Computed values

compound	space group	system	functional	remark	result	expt.
BCo$_6$GeSi	P$\bar{6}$, #174	ferromagnetic	PBEsol	-	lattice parameter a 6.276 Å; unit cell dimension c 2.653 Å; mass density 8.534 g/cm3; average nearest-neighbor distance 2.192 Å	-
CrCuGa$_2$Ir$_2$Ti$_2$	P$\bar{4}$m2, #115	-	SevenNet-l3i5 (machine-learned potential)	-	V/N 14 A^3/atom	-
La$_3$Mn$_2$N$_3$P$_2$	I4/mmm, #139	-	MACE-MPA-0 (machine-learned potential)	without LO-TO splitting	top zone-centre optical mode 624 cm^-1	-
antimony sesquioxide	P6$_3$mc, #186	at 8 GPa	vdW-DF	-	calculated energy gap 0.9 eV	Sb2O3 (phase not stated) at ambient pressure: band gap = 4.2 eV
Ge$_4$STe$_3$	R3m, #160	-	SevenNet-0 (machine-learned potential)	without LO-TO splitting	top zone-centre optical mode 193 cm^-1	-
FeCo2Ru5	Cmmm	-	r2SCAN	not the ground state; doubtful	V/N 13 A^3/atom	-
C$_6$H$_6$Br$_2$N$_2$O	P$\bar{1}$, #2	-	HSE06+D3	doubtful	harmonic mean of the directional hole effective masses 3.969 m_0	-
NaInO2	R-3m	-	MS-B86bl	-	V/N 13 A^3/atom	-
AsPd$_5$Pt	P4/mmm, #123	-	r2SCAN+rVV10	-	electronic density of states near the Fermi level (within about 0.2 eV) 0.612 states/eV per atom	-
Hg4STe3	P-43m	-1.5% biaxial strain in the (001) plane	PBEsol	-	calculated energy gap 0.0 eV	-
Pt5Cu7	Cmmm	on the lattice of Ni5Cu7	PBEsol	-	Debye temperature from elastic constants 374.3 K	-
wadsleyite (dimagnesium silicate)	Imma, #74	-	PBEsol	-	V/N 10 A^3/atom	volume = 9.61 Å³/atom (diffraction)
Al$_2$Co$_2$HfIr$_2$Re	P$\bar{4}$m2, #115	-	SOGGA	doubtful: it includes the strain energy of another functional's geometry	heat of formation -0.4 eV per atom	-
BaGeIrO$_6$	P312, #149	-	rSCAN	-	electronic density of states near the Fermi level (within about 0.2 eV) 0.171 states/eV per atom; spin polarization near the Fermi level 80.86 %; maximum local spin moment 1.539 μB	-
Co$_6$Mn$_5$Si	Immm, #71	-	SOGGA11	-	electronic density of states near the Fermi level (within about 0.4 eV) 0.782 states/eV per atom; spin polarization near the Fermi level 57.73 %; maximum local spin moment 2.694 μB	-
C$_7$H$_5$IO$_2$	P2$_1$, #4	-	PET-MAD-S 1.6+D3(BJ) (machine-learned potential)	-	V/N 12 A^3/atom	volume = 11.98 Å³/atom (153 K, diffraction)